{"formula": "TaTiSi2", "sg": "P21/m", "xc": "DFT-PBE", "calculated bandgap energy [eV]": 0.00}
{"formula": "Cd2AsBr", "sg": "P3m1", "xc": "HSEsol", "calculated bandgap energy [eV]": 0.00}
{"formula": "MgMnBO4", "sg": "Ccc2", "xc": "DFT (r2SCAN)", "calculated band gap on the k-point mesh, which may exceed the true gap (0 if below 0.1 eV) [eV]": 2.22}
{"formula": "Cd6S5Se", "sg": "P3m1", "xc": "PET-MAD-S 1.6+D3(BJ) (machine-learned potential)", "formation energy [eV/atom]": -0.83}
{"formula": "TiWGe2Si2", "sg": "C2", "xc": "DFT-PBEsol", "DOS near EF (about ±0.2 eV) [states/eV per atom]": 0.414}
{"formula": "ordered W0.5Mo0.5Te2", "sg": "P-6m2", "case": "+1.5% biaxial strain in the (0001) plane", "xc": "optB88-vdW", "electron effective mass m* [m₀]": 0.81}
{"formula": "ordered GaP0.5Sb0.5", "sg": "R3m", "case": "+0.5% biaxial strain in the (0001) plane", "xc": "DFT-PBE", "lattice constant a [Å]": 4.167, "unit-cell parameter c [Å]": 20.35, "ρ_calc [g/cm^3]": 4.757, "mean NN distance [Å]": 2.470, "shortest P nearest-neighbour distance [Å]": 2.381, "distance from phosphorus to the furthest atom in its first coordination sphere [Å]": 2.507}
{"formula": "CuCo2O2S2", "sg": "Imma", "case": "+0.5% uniaxial strain along [001]", "xc": "DFT-PBEsol", "distance from copper to the furthest atom in its first coordination sphere [Å]": 2.238, "⟨ε⊥⟩ [%]": -0.210}
{"formula": "FeCoNi2", "sg": "F-43m", "case": "at 9 GPa", "xc": "revPBE", "DOS near EF (about ±0.2 eV) [states/eV per atom]": 1.061, "average vF [10⁵ m/s]": 2.290, "DOS spin polarization near EF [%]": -69.96, "largest local magnetic moment (spin contribution) [μB]": 2.745}
{"formula": "ordered AlP0.25As0.5Sb0.25", "sg": "Pmm2", "case": "-1% uniaxial strain along [001]", "xc": "DFT-PBEsol", "V/N [Å3/atom]": 23.7}
{"formula": "ordered BaHf0.5Ti0.5Se3", "sg": "P-3m1", "case": "+3% uniaxial strain along [0001]", "xc": "MACE-MPA-0 (machine-learned potential)", "strain energy Es [meV/atom]": 5.780, "uniaxial stress (tension positive) [GPa]": 2.204}
{"formula": "Co3Pd", "sg": "C2/m", "case": "+1.5% biaxial strain in the (001) plane", "xc": "DFT-PBEsol", "DOS near EF (about ±0.2 eV) [states/eV per atom]": 1.009, "DOS spin polarization near EF [%]": -71.89, "largest local magnetic moment (spin contribution) [μB]": 1.747}
{"formula": "B3PAs2", "sg": "Imm2", "case": "+1.6% biaxial strain in the (100) plane", "xc": "rev-vdW-DF2", "strain energy Es [meV/atom]": 7.416, "mean in-plane stress (negative in compression) [GPa]": 5.472}
{"formula": "InGaZnO4 (IGZO)", "sg": "R3m", "case": "+2.4% biaxial strain in the (0001) plane, other dimensions held", "xc": "PET-OMAD-S (machine-learned potential)", "strain energy Es [meV/atom]": 15.05, "mean in-plane stress (negative in compression) [GPa]": 8.076}
{"formula": "Ba2CrNiO6", "sg": "P4/mmm", "xc": "PET-OMat-S (machine-learned potential)", "remark": "doubtful: it relaxed to a cell whose proportions differ from the given one's by over 8%", "softest optical mode frequency at q = 0 (negative if unstable) [cm^-1]": -385.5}
{"formula": "Fe2GaN", "sg": "P21", "xc": "DFT-PBEsol", "shortest Ga nearest-neighbour distance [Å]": 2.198, "distance from gallium to the furthest atom in its first coordination sphere [Å]": 2.198}
{"formula": "W2MoS4Se2", "sg": "P3m1", "case": "+2% uniaxial strain along [0001], other dimensions held", "xc": "GFN1-xTB (tight binding)", "mh* (harmonic average over directions) [m₀]": 0.908, "strain energy Es [meV/atom]": 1.475, "uniaxial stress (tension positive) [GPa]": 1.263}
{"formula": "ordered Mg2Ge0.5Si0.5O4", "sg": "P3m1", "xc": "DFT-PBEsol", "softest optical mode frequency at q = 0 (negative if unstable) [cm^-1]": 133.2}
{"formula": "Li2AuP", "sg": "P63/mmc", "case": "+2.4% biaxial strain in the (0001) plane", "xc": "MACE-MPA-0 (machine-learned potential)", "V/N [Å3/atom]": 16.2}
{"formula": "ordered Hg0.25Cd0.75S0.75Se0.25", "sg": "P3m1", "xc": "optB88-vdW", "formation energy [eV/atom]": -0.59}
{"formula": "GaP", "sg": "R-3m", "case": "-1.5% biaxial strain in the (0001) plane", "xc": "DFT (LDA)", "V/N [Å3/atom]": 19.6, "measured": "unstrained GaP (F-43m): volume = 20.24 Å³/atom (diffraction)"}
{"formula": "Laves phase CsBi2", "sg": "Fd-3m", "xc": "PET-OMat-S (machine-learned potential)", "V/N [Å3/atom]": 39.6}
{"formula": "ScNbTe3", "sg": "R-3", "xc": "revPBE", "DOS near EF (about ±0.2 eV) [states/eV per atom]": 0.641}
{"formula": "ordered Na0.5Li0.5NbO3", "sg": "R3", "case": "+1.5% biaxial strain in the (0001) plane, other dimensions held", "xc": "DFT-PBE", "remark": "doubtful", "mh* (harmonic average over directions) [m₀]": 2.872}